First-principles data

crystal	space group	functional	remark	computed band-gap energy [eV]	experiment
NaAgNpBr6	P-31c	hybrid DFT (HSE06)	-	2.51	-
cubic Ba2YNbO6 (BYNO)	Fm-3m, No. 225	GW (G₀W₀@r2SCAN)	-	4.95	band gap = 3.8 eV (powder, diffuse reflectance)
tetragonal Sn5TeSe4	I4, No. 79	hybrid DFT (HSE06)	-	0.53	SnSe0.8Te0.2 (alloy, Pnma): optical gap = 0.6 eV (298 K, Te content approximately 20%, near solubility limit)
monoclinic SrGa4Sn2	C2/c, No. 15	DFT (r2SCAN)	-	0.00	-
rhombohedral Na2ZnGeBr6	R3, No. 146	hybrid DFT (HSE06)	-	4.13	-
tetragonal LaAu3Zn4	P4/mmm, No. 123	DFT (r2SCAN)	-	0.00	-
Sr2MgCrN4	Pmmn	DFT (r2SCAN)	-	1.19	-
Rb2InNpO6	Fm-3m	DFT (r2SCAN)	-	1.18	-
orthorhombic SrAg2InAl	Imm2, No. 44	DFT (r2SCAN)	-	0.00	-
trigonal CsRb3Zn2H8	P-3m1, No. 164	hybrid DFT (HSE06)	-	3.99	-
orthorhombic NiPS	Pbcn, No. 60	r2SCAN+rVV10	-	0.68	-
trigonal BiInSnBr6	P-31c, No. 163	hybrid DFT (HSE06)	-	2.05	-
monoclinic Ba2Mn2As2O	C2/m, No. 12	hybrid DFT (HSE06)	-	1.62	-
tetragonal BaSr3Mg2	P4/mmm, No. 123	DFT (r2SCAN)	-	0.00	-
tetragonal CuAlO2 (copper aluminum oxide)	I-42d, No. 122	DFT (r2SCAN)	-	0.00	-
rhombohedral Rb3La3PaS8	R-3m, No. 166	hybrid DFT (HSE06)	-	1.83	-
CrPt9Al2	P4/mmm	DFT (r2SCAN)	-	0.00	-
YOF	Pnma	hybrid DFT (HSE06)	-	7.20	YOF (R-3m): band gap = 7.2 eV (powder)
orthorhombic Ba4Pd5As5	Cmcm, No. 63	hybrid DFT (HSE06)	-	0.00	-
tetragonal CuAg9	P4/mmm, No. 123	DFT (r2SCAN)	-	0.00	-
LaTa2O5N	P21	hybrid DFT (HSE06)	-	3.66	-
SrCaSb	I4/mmm	r2SCAN+rVV10	-	0.31	-
tetragonal CaRh2GaSi	P4/nmm, No. 129	DFT (r2SCAN)	-	0.00	-
monoclinic Na2ZnSiO4 (sodium zinc orthosilicate)	Pc, No. 7	hybrid DFT (HSE06)	-	5.11	-
monoclinic CsYbP2O7	P21/c, No. 14	hybrid DFT (HSE06)	-	4.95	-
Cs2Cr2O7	C2/c	DFT (r2SCAN)	-	3.15	-
orthorhombic Ba2ScAlSe5	Cmc21, No. 36	hybrid DFT (HSE06)	-	2.38	-
Ba3Ce2PaP6	C2/m	r2SCAN+rVV10	-	0.00	-
monoclinic NiMoO4 (nickel molybdate)	P21/c, No. 14	r2SCAN+U	-	3.50	NiMoO4 (C2/m): optical gap = 2.81 eV (powder, UV-Vis diffuse reflectance)
monoclinic Rb2TmYSe4	P2/m, No. 10	hybrid DFT (HSE06)	4f levels left out	2.75	-
monoclinic PbU2Se5	P21/c, No. 14	hybrid DFT (HSE06)	-	1.60	-
monoclinic UI2Br2	C2/c, No. 15	hybrid DFT (HSE06)	-	1.99	-